Calculated properties

tetragonal FePtRh2 in P4/mmm
functional: DFT (r2SCAN)
average volume per atom: 14 Å^3/atom

Sr3Y4Te8 in C2/m
functional: r²SCAN+rVV10
average volume per atom: 34 Å^3/atom

rhombohedral HfO12S3Zn in R3c
functional: DFT (r2SCAN)
average volume per atom: 15 Å^3/atom

monoclinic Br4CoNaRb in P21/m
functional: r²SCAN+U+rVV10
average volume per atom: 31 Å^3/atom

hexagonal Ag5Sb in P-62m
functional: DFT (r2SCAN)
average volume per atom: 19 Å^3/atom

NiRuPt6 in C2/m
functional: DFT (r2SCAN)
average volume per atom: 15 Å^3/atom

orthorhombic Sb2O5 (antimony(V) oxide) in Cmmm
functional: DFT (r2SCAN)
average volume per atom: 14 Å^3/atom
lab value: Sb2O5 (C2/c): volume = 11.37 Å³/atom (diffraction)

monoclinic Mn2Pu5S12 in C2/m
functional: DFT (r2SCAN)
average volume per atom: 23 Å^3/atom

rhombohedral K3O8PbRh3 in R-3m
functional: DFT (r2SCAN)
average volume per atom: 14 Å^3/atom

trigonal MgRh3Y2 in P-3m1
functional: DFT (r2SCAN)
average volume per atom: 18 Å^3/atom

MnInBr2Cl in P21/m
functional: r²SCAN+U+rVV10
average volume per atom: 29 Å^3/atom

tetragonal Al4Mo2Sc in I4/mmm
functional: DFT (r2SCAN)
average volume per atom: 16 Å^3/atom

trigonal CaCeCu2Ge2 in P-3m1
functional: DFT (r2SCAN)
average volume per atom: 20 Å^3/atom

Rh5PdAl6 in Immm
functional: DFT (r2SCAN)
average volume per atom: 13 Å^3/atom

rhombohedral BiO12Re3 in R3c
functional: DFT (r2SCAN)
average volume per atom: 23 Å^3/atom

orthorhombic LiNpO3Rb in Cmcm
functional: r²SCAN+U
average volume per atom: 16 Å^3/atom

LaMnCuP2 in I-4m2
functional: DFT (r2SCAN)
average volume per atom: 18 Å^3/atom

tetragonal ordered IrGa0.2Al0.8 in P4/mmm
functional: DFT (r2SCAN)
average volume per atom: 13 Å^3/atom

monoclinic Ga2Mn3Zn2 in C2/m
functional: DFT (r2SCAN)
average volume per atom: 14 Å^3/atom

LaN2 in C2/c
functional: DFT (r2SCAN)
average volume per atom: 15 Å^3/atom

Tl3Mn2SbSe6 in C2/m
functional: r²SCAN+rVV10
average volume per atom: 25 Å^3/atom

trigonal Hf2O9Sr3Ti in P-3m1
functional: DFT (r2SCAN)
average volume per atom: 13 Å^3/atom

rhombohedral InSZr2 in R3m
functional: DFT (r2SCAN)
average volume per atom: 21 Å^3/atom

tetragonal Au2CuLi in P4/mmm
functional: DFT (r2SCAN)
average volume per atom: 15 Å^3/atom